Computed values

SnSiN2O in Cc | DFT-PBE | average electron effective mass: 0.40 m_e
SnPtS4 in P3m1, +0.8% biaxial strain in the (0001) plane | PBE+D3(BJ) (remark: doubtful) | directionally averaged hole effective mass (harmonic mean): 1.212 m_e
NbW in Cmme | DFT-r2SCAN | theoretical E_gap: 0.00 eV
HfNbC2 in P4/mmm, +4.5% biaxial strain in the (001) plane, other dimensions held | DFT-PBEsol (remark: without LO-TO splitting) | highest Γ-point phonon frequency: 620 cm-1
FeCoPt2 in Cmmm | DFT-PBE | net magnetic moment μ: 1.41 μB/atom
orthorhombic tridymite (SiO2) in C222_1, -2.4% uniaxial strain along [100] | DFT-PBE | cell volume per atom: 15.2 A^3/atom [experimental value: unstrained SiO2 (C2221): volume = 15.08 Å³/atom (diffraction)]
HgZnSeTe in P3m1 | PBE0 | theoretical E_gap: 1.32 eV
CsNaHI in P4mm | DFT-PBE | elastic stiffness c11: 20.22 GPa | elastic stiffness c12: 5.05 GPa | elastic stiffness c13: 3.65 GPa | elastic stiffness c33: 24.37 GPa | elastic stiffness c44: -0.90 GPa
SnSiO4 in I-4 | DFT-PBE (remark: without LO-TO splitting) | highest Γ-point phonon frequency: 920 cm-1
In2AlP2As in P3m1 | DFT-PBE | cell volume per atom: 25.4 A^3/atom
Ga2AlN3 in R3 | HSE06@PBE | theoretical minimum direct band gap: 3.925 eV [experimental value: Ga2AlN3 (alloy, P63mc): band gap = 4.09 eV (film, photoluminescence peak)]
rock-salt AlN, -3% biaxial strain in the (110) plane | GW (G0W0 from PBE) | theoretical E_gap: 5.57 eV [experimental value: unstrained AlN (hexagonal, P63mc): band gap = 5.9 eV (293 K)]